Simulation summary

PBEsol predicts that tetragonal Cs<sub>2</sub>AgYBr<sub>6</sub> in P4/mmm, tetragonal (ordered P4/mmm structure with 67% unlike-atom pairs) has a calculated electronic band gap of 2.16 eV.
r2SCAN predicts that monoclinic In<sub>3</sub>AlAs<sub>4</sub> in Cm, monoclinic (ordered Cm structure with 46% unlike-atom pairs) has an E<sub>form</sub> of -0.45 eV atom⁻¹.
PBEsol predicts that rhombohedral PdCoOSe in R3m, rhombohedral has a cell parameter a of 3.107 angstrom, a c-axis length of 19.82 angstrom, a mass per unit volume of 7.829 g/cm3 and a mean distance to the closest neighbouring atom of 2.057 angstrom.
When unstrained Ta2O5 (Amm2) is measured, the band gap is 4.0 eV (powder, diffuse reflectance). r²SCANh gives Ta2O5 in Pmmn (on the lattice of V2O5) a calculated lowest direct band-gap energy E<sub>dir</sub> of 3.943 eV.
PBEsol gives tetragonal Ga<sub>3</sub>InN<sub>4</sub> in I4/mmm, tetragonal an isotropic shear modulus μ (Hill approximation) of 130.3 GPa, an aggregate Young's modulus Y (VRH) of 324.2 GPa, an elastic stiffness coefficient c<sub>11</sub> of 320.4 GPa, an elastic stiffness coefficient c<sub>12</sub> of 148.3 GPa, an elastic stiffness coefficient c<sub>13</sub> of 154.8 GPa and an elastic stiffness coefficient c<sub>33</sub> of 345.9 GPa.
rev-vdW-DF2 predicts that trigonal SnMoS<sub>4</sub> in P3m1, trigonal (P = 2 GPa) has a relative volume variation of -4.609 %.
In experiments on unstrained YPd3 (Pm-3m), the Debye temperature is 312 K (polycrystal, calorimetric, low-temperature specific heat). PBEsol predicts that YPd3 in Pm-3m (on the lattice of YAl3) has an elastic stiffness coefficient c<sub>44</sub> of 47.77 GPa, a Poisson's ratio (Hill) of 0.274, a longitudinal wave speed c<sub>L</sub> in a polycrystal of 3.828 km/s, a transverse acoustic velocity v<sub>T</sub> in polycrystalline form of 2.135 km/s and an elastic-constant Debye temperature T<sub>D</sub> of 266.1 K.
AM05 gives HfZr4VN6 in Pm a magnetic moment per atom of 0.06 μ_B/atom.
LDA gives tetragonal YScSi in I4/mmm, tetragonal a mean density of states in a window of roughly ±0.2 eV centred on E<sub>F</sub> of 1.291 states/eV per atom.
PBEsol gives orthorhombic Sn<sub>8</sub>STe<sub>7</sub> in Pmmm, orthorhombic (-3% equibiaxial strain in (100), other strain components zero) a strain-induced change in total energy of 22.48 meV per atom and an average in-plane stress (σ<sub>xx</sub> + σ<sub>yy</sub>)/2 (tensile > 0) of -4.120 GPa.
PET-OMAD-S (machine-learned potential) predicts that monoclinic WSiC<sub>2</sub> in Pm, monoclinic has an E<sub>form</sub> of 0.32 eV atom⁻¹.
PBEsol predicts that orthorhombic Fe<sub>3</sub>Ni<sub>3</sub>AlSb in Amm2, orthorhombic (ε<sub>biax</sub> = +1.5% in the (001) plane) has a magnetic moment per atom of 0.81 μ_B/atom.